PBEsol run on VTa4TiC4 [C2/m], molybdenum atom occupying a tantalum lattice site (Mo_{Ta}) (site 1 of 2), 12.5% Mo finished: unit-cell edge length a = 14.56 Å, cell length b = 3.076 Å, lattice constant c = 5.328 Å, mean dopant-site bond length (CN = 3) = 2.095 Å, relative change in mean atomic volume = -0.957 %
r2SCAN run on AlBN2 [Cm] finished: unit-cell edge length a = 11.30 Å, cell length b = 2.662 Å, lattice constant c = 4.872 Å, density = 3.156 g/cc, average distance from each atom to its closest neighbor = 1.584 Å, ∠(a, c) of the conventional cell = 109.0 deg
PBE run on AlB2-type TaB2, zirconium atom occupying a tantalum lattice site (ZrTa), under +0.75% of biaxial strain in the (0001) plane, 1 in 8 finished: unit-cell edge length a = 3.121 Å, lattice constant c = 3.337 Å, mean dopant-site bond length (CN = 12) = 2.470 Å, relative change in mean atomic volume = 0.721 %
PBE+D3(BJ) run on ordered W0.5Mo0.5S2 [P-6m2], phosphorus atom occupying a sulfur lattice site (PS) (next to 3 Mo), 6.25% P finished: unit-cell edge length a = 3.160 Å, lattice constant c = 11.90 Å, mean dopant-site bond length (CN = 3) = 2.412 Å, relative change in mean atomic volume = -0.993 %
r2SCAN run on Zn5CdS6 [P3m1] finished: unit-cell edge length a = 3.853 Å, lattice constant c = 19.08 Å
PBE run on Al5PAs4 [R3m] finished: unit-cell edge length a = 4.022 Å, lattice constant c = 49.25 Å, density = 3.362 g/cc, average distance from each atom to its closest neighbor = 2.450 Å, shortest interatomic distance = 2.388 Å
PBEsol run on ZrTiO4 [C2/m] finished: unit-cell edge length a = 10.86 Å, cell length b = 3.885 Å, lattice constant c = 7.769 Å
r2SCAN run on HfSTe, sheet finished: unit-cell edge length a = 3.787 Å, cell length b = 6.563 Å, average distance from each atom to its closest neighbor = 2.654 Å, thickness d from the bottommost to the topmost atom = 3.747 Å, mean interatomic distance between tellurium and its 3 nearest neighbouring atoms = 2.880 Å
PBEsol run on SnPtS2Te2 [Cm], As substituting for Te (site 3 of 3), 1 in 8 finished: unit-cell edge length a = 13.29 Å, cell length b = 7.273 Å, lattice constant c = 7.767 Å, mean dopant-site bond length (CN = 3) = 2.643 Å, relative change in mean atomic volume = -1.990 %
PBE run on MgZnO2 [R-3m], F substituting for O (next to 3 Mg and 3 Zn), 1 in 16 finished: unit-cell edge length a = 3.058 Å, lattice constant c = 30.09 Å, mean dopant-site bond length (CN = 6) = 2.281 Å, relative change in mean atomic volume = 2.632 %
PBEsol run on stannite CuZn2GaSe4 [I-42m], Mg substituting for Cu, 1 in 4 finished: unit-cell edge length a = 5.667 Å, lattice constant c = 11.27 Å, mean dopant-site bond length (CN = 4) = 2.560 Å, relative change in mean atomic volume = 2.967 %
PBEsol run on defect chalcopyrite Ga2MnS4 finished: unit-cell edge length a = 5.363 Å, lattice constant c = 10.32 Å; vs measured: a = 5.46 Å (single crystal, X-ray diffraction)
LDA run on α-Si3N4, sulfur atom occupying a nitrogen lattice site (SN) (site 2 of 4), 1 in 16 finished: unit-cell edge length a = 7.905 Å, lattice constant c = 5.570 Å, mean dopant-site bond length (CN = 3) = 2.079 Å, relative change in mean atomic volume = 4.210 %
PBEsol run on Cs6ZnSnS6 [Cm], P substituting for S (site 2 of 4), 1 in 12 finished: unit-cell edge length a = 9.147 Å, cell length b = 13.59 Å, lattice constant c = 8.283 Å, mean dopant-site bond length (CN = 2) = 2.449 Å, relative change in mean atomic volume = 0.242 %
PBEsol run on Cu3KS2 [C2/m] finished: unit-cell edge length a = 14.37 Å, cell length b = 3.828 Å, lattice constant c = 8.157 Å, density = 4.726 g/cc, average distance from each atom to its closest neighbor = 2.401 Å, ∠(a, c) of the conventional cell = 113.0 deg; vs measured: a = 14.773, b = 3.946, c = 8.182 Å (single crystal, X-ray diffraction, on the paper's own axes), density 4.46 g/cm³ (CsAg3S2 type, X-ray density, X-ray diffraction)
PBEsol run on AlGa2ScN4 [P-42m], silicon atom occupying a gallium lattice site (SiGa), 1 in 8 finished: unit-cell edge length a = 4.558 Å, lattice constant c = 4.522 Å, mean dopant-site bond length (CN = 4) = 1.786 Å, relative change in mean atomic volume = -0.793 %
PBE run on GaAlSbBi [P3m1], Si substituting for Bi, under +0.75% of biaxial strain in the (0001) plane (on the ordered crystal's own axes), 25% Si finished: unit-cell edge length a = 4.494 Å, lattice constant c = 7.165 Å, mean dopant-site bond length (CN = 4) = 2.497 Å, relative change in mean atomic volume = -2.304 %
PBEsol run on PdCoMn2 [P4/mmm] finished: unit-cell edge length a = 2.924 Å, lattice constant c = 6.003 Å, density = 8.907 g/cc, average distance from each atom to its closest neighbor = 2.519 Å, shortest interatomic distance = 2.480 Å
PBE run on galena (PbS) [Fm-3m] finished: unit-cell edge length a = 5.999 Å; vs measured: a = 5.92 Å (galena)
r2SCAN+D3(BJ) run on Nb2ZrHf2S10 [P1] finished: unit-cell edge length a = 3.528 Å, cell length b = 5.855 Å, lattice constant c = 15.41 Å
PBE+D3(BJ) run on HgBrI [P-4m2], copper atom occupying a mercury lattice site (CuHg) (next to 4 Br), 1 in 8 finished: unit-cell edge length a = 4.261 Å, lattice constant c = 11.69 Å, mean dopant-site bond length (CN = 4) = 2.437 Å, relative change in mean atomic volume = -3.370 %
r2SCAN run on 4H-Ge [P63/mmc] finished: unit-cell edge length a = 4.005 Å, lattice constant c = 13.14 Å; vs measured: a = 3.99, c = 13.107 Å (4-layer polytype, powder X-ray diffraction refinement)
PBEsol run on Si5C3Ge2 [Cm] finished: unit-cell edge length a = 5.926 Å, cell length b = 17.13 Å, lattice constant c = 3.262 Å
PBE+D3(BJ) run on Pt2TiS2Se4 [P3m1], arsenic atom occupying a selenium lattice site (AsSe) (site 4 of 4), 6.25% As finished: unit-cell edge length a = 3.628 Å, lattice constant c = 15.38 Å, mean dopant-site bond length (CN = 3) = 2.500 Å, relative change in mean atomic volume = -0.758 %
PBEsol run on Al3GaIn3As7 [Cm] finished: unit-cell edge length a = 7.165 Å, cell length b = 4.136 Å, lattice constant c = 23.81 Å
PBE run on In5P3AsSb [Cm] finished: unit-cell edge length a = 7.512 Å, cell length b = 4.337 Å, lattice constant c = 17.96 Å
PBE run on CrMoB4 [R-3m], phosphorus atom occupying a boron lattice site (PB) (site 4 of 4), 12.5% P finished: unit-cell edge length a = 2.944 Å, lattice constant c = 44.86 Å, mean dopant-site bond length (CN = 3) = 1.925 Å, relative change in mean atomic volume = 9.617 %
PBEsol run on BiLiPd2 [Fm-3m] finished: unit-cell edge length a = 6.449 Å, density = 10.62 g/cc, average distance from each atom to its closest neighbor = 2.792 Å, shortest interatomic distance = 2.792 Å
r2SCAN run on AlInO3 [R32], tin atom occupying an indium lattice site (SnIn), 12.5% Sn finished: unit-cell edge length a = 5.204 Å, lattice constant c = 13.62 Å, mean dopant-site bond length (CN = 6) = 2.129 Å, relative change in mean atomic volume = 0.816 %
PBEsol run on Ti2RuAl [P4/mmm] (remark: doubtful: differences from other cells or methods may come from unequal k-meshes, smearings or other settings) finished: unit-cell edge length a = 4.241 Å, lattice constant c = 3.288 Å
PBEsol run on ordered In0.75Ga0.25Bi [I-42m] finished: unit-cell edge length a = 6.818 Å, lattice constant c = 9.771 Å, density = 9.140 g/cc, average distance from each atom to its closest neighbor = 3.021 Å, shortest interatomic distance = 2.969 Å
rev-vdW-DF2 run on SnSb2Te4 [R-3m] finished: unit-cell edge length a = 4.366 Å, lattice constant c = 41.53 Å; vs measured: a = 4.296, c = 41.542 Å (powder X-ray diffraction at room temperature)